Calculated properties

Compound, Symmetry, System, Theory, Remark, Theoretical widest DOS gap near the Fermi level EF [eV], Theoretical E_LUMO − E_HOMO [eV], measured
orthorhombic CuGeO3, Pmma, "Pd substituting for Ge, 25% Pd", optB86b-vdW, "not the ground state; doubtful: the cells may differ in a second way, such as a distortion that only some of them made, so their differences needn't come from the stated change", 0.438, 0.000, "undoped CuGeO3 (orthorhombic chain germanate, Pmma): band gap = 3.5 eV (optical absorption)"